DFT-PBEsol predicts that Al2 C1 N1 Zr4 (No. 164) (ε_biax = +1.2% in the (0001) plane) has a near-Fermi-level density of states (DOS, window half-width ≈ 0.2 eV) of 0.351 states/eV per atom, an E_strain of 3.647 meV per atom and a mean in-plane stress σ_∥ (positive = tensile) of 3.131 GPa.
DFT-r2SCAN predicts that Y1 Zn2 (No. 227) has a near-Fermi-level density of states (DOS, window half-width ≈ 0.2 eV) of 0.582 states/eV per atom, a Hill shear modulus of 44.40 GPa, a Hill-averaged Young's modulus of 111.5 GPa, an elastic stiffness c11 of 126.5 GPa, an elastic stiffness c12 of 50.67 GPa and an elastic stiffness c44 of 49.36 GPa.
DFT-PBEsol gives L10 PdZn (P4/mmm) a near-Fermi-level density of states (DOS, window half-width ≈ 0.2 eV) of 0.212 states/eV per atom, a mean carrier speed at the Fermi energy of 10.50 10⁵ m/s, a direction-averaged Drude plasma frequency of 7.253 eV, a bare in-plane plasma frequency ω_p,ab of 6.212 eV, a c-axis Drude plasma frequency of 8.981 eV and an orientation-averaged ρλ product of 10.99 10⁻¹⁶ Ω m².
DFT-PBE predicts that Ge1 Pb4 Sn5 (No. 44) has a near-Fermi-level density of states (DOS, window half-width ≈ 0.2 eV) of 0.194 states/eV per atom.
DFT-PBE predicts that a sheet of ReMoO6 has a near-Fermi-level density of states (DOS, window half-width ≈ 0.2 eV) of 0.207 states/eV per atom.
LDA (VWN) gives In1 Pt1 Zn1 (No. 74) (under uniaxial strain of +2.4% in the [001] direction, other dimensions fixed) a near-Fermi-level density of states (DOS, window half-width ≈ 0.2 eV) of 0.335 states/eV per atom.
DFT-r2SCAN predicts that A15 trichromium silicide ([110], [001] shear strain component = +6.75%) has a near-Fermi-level density of states (DOS, window half-width ≈ 0.2 eV) of 0.655 states/eV per atom, an E_strain of 25.07 meV per atom and a shear component of the stress tensor of 10.54 GPa.
DFT-PBE predicts that Al1 Nb1 Ru1 Ti1 (No. 216) (external pressure of 5 GPa) has a near-Fermi-level density of states (DOS, window half-width ≈ 0.2 eV) of 1.292 states/eV per atom and a mean carrier speed at the Fermi energy of 2.498 10⁵ m/s.
DFT-PBEsol gives BaCo2CN (Fmmm) (-1.5% biaxial strain in the (001) plane) a near-Fermi-level density of states (DOS, window half-width ≈ 0.2 eV) of 0.540 states/eV per atom, an E_strain of 11.07 meV per atom and a mean in-plane stress σ_∥ (positive = tensile) of -7.269 GPa.
DFT-PBE gives C2 Co1 Fe1 O6 (No. 148) a near-Fermi-level density of states (DOS, window half-width ≈ 0.2 eV) of 0.741 states/eV per atom, a degree of spin polarisation around E_F of -100 % and a largest single-site spin moment (m_max) of 3.722 μB.
DFT-PBE gives Ge1 Ni3 Pt1 Si3 (No. 6) a near-Fermi-level density of states (DOS, window half-width ≈ 0.2 eV) of 0.310 states/eV per atom.
MS2 gives zinc-blende gallium bismide (No. 216) (-0.8% [001] uniaxial strain) (remark: doubtful: the k-mesh, or the interpolation on it, may be too coarse) a near-Fermi-level density of states (DOS, window half-width ≈ 0.2 eV) of 0.099 states/eV per atom.
DFT-PBE gives Ag5 Li3 (No. 156) a near-Fermi-level density of states (DOS, window half-width ≈ 0.2 eV) of 0.331 states/eV per atom.
In the lab, Pd3Fe (Pm-3m) shows an ordered moment of 2.73 μB (AuCu3 type, for Fe, literature value, atomic order possibly incomplete) and a C11 of 206 GPa (L12 ordered (Cu3Au type), 80 K). DFT-PBE predicts that L12 Pd₃Fe (No. 221) has a near-Fermi-level density of states (DOS, window half-width ≈ 0.2 eV) of 0.833 states/eV per atom, a degree of spin polarisation around E_F of -48.27 %, a largest single-site spin moment (m_max) of 3.262 μB, a Hill shear modulus of 60.12 GPa, a Hill-averaged Young's modulus of 160.7 GPa and an elastic stiffness c11 of 211.7 GPa.
DFT-r2SCAN gives Ge1 Nb1 Si1 Ti1 (No. 47) (external pressure of 2.5 GPa) a near-Fermi-level density of states (DOS, window half-width ≈ 0.2 eV) of 0.536 states/eV per atom and a mean carrier speed at the Fermi energy of 5.023 10⁵ m/s.
DFT (LDA) predicts that Ga2 Nb1 (No. 139) (external pressure of 9 GPa) has a near-Fermi-level density of states (DOS, window half-width ≈ 0.2 eV) of 0.791 states/eV per atom and a mean carrier speed at the Fermi energy of 4.119 10⁵ m/s.
DFT-PBE gives CSi5 (P3m1) a near-Fermi-level density of states (DOS, window half-width ≈ 0.2 eV) of 0.097 states/eV per atom.
DFT-PBE predicts that B4 Fe3 Os1 (No. 6) (ε_biax = +2% in the (001) plane) has a near-Fermi-level density of states (DOS, window half-width ≈ 0.2 eV) of 0.779 states/eV per atom, a degree of spin polarisation around E_F of -56.70 %, a largest single-site spin moment (m_max) of 1.714 μB, an E_strain of 8.122 meV per atom and a mean in-plane stress σ_∥ (positive = tensile) of 7.447 GPa.
DFT-PBEsol predicts that Co1 Te2 Zn1 (No. 156) (ε_biax = +1.5% in the (11-20) plane) has a near-Fermi-level density of states (DOS, window half-width ≈ 0.2 eV) of 0.678 states/eV per atom, a mean carrier speed at the Fermi energy of 2.576 10⁵ m/s, a degree of spin polarisation around E_F of -39.73 %, a largest single-site spin moment (m_max) of 1.795 μB, an E_strain of 2.634 meV per atom and a mean in-plane stress σ_∥ (positive = tensile) of 1.116 GPa.
GFN1-xTB (tight binding) predicts that C1 Ge1 Si2 (No. 160) (+1% [0001] uniaxial strain) has a near-Fermi-level density of states (DOS, window half-width ≈ 0.2 eV) of 0.131 states/eV per atom, an E_strain of 1.216 meV per atom and a stress along the uniaxial loading direction (positive for tension) of 2.188 GPa.
MS2 predicts that Co1 Mo2 (No. 225) (remark: not the ground state) has a near-Fermi-level density of states (DOS, window half-width ≈ 0.2 eV) of 0.952 states/eV per atom, a mean carrier speed at the Fermi energy of 4.385 10⁵ m/s and a degree of spin polarisation around E_F of -18.81 %.
TPSS gives Al3 Ge2 (No. 127) (remark: doubtful) a near-Fermi-level density of states (DOS, window half-width ≈ 0.2 eV) of 0.353 states/eV per atom.
optB88-vdW predicts that rutile iridium(IV) oxide (ε_biax = +2% in the (110) plane, all other strains zero) has a near-Fermi-level density of states (DOS, window half-width ≈ 0.2 eV) of 0.530 states/eV per atom.
DFT-r2SCAN gives BePd (Pm-3m) (on the lattice of BeCo) a near-Fermi-level density of states (DOS, window half-width ≈ 0.2 eV) of 0.256 states/eV per atom and a mean carrier speed at the Fermi energy of 7.111 10⁵ m/s.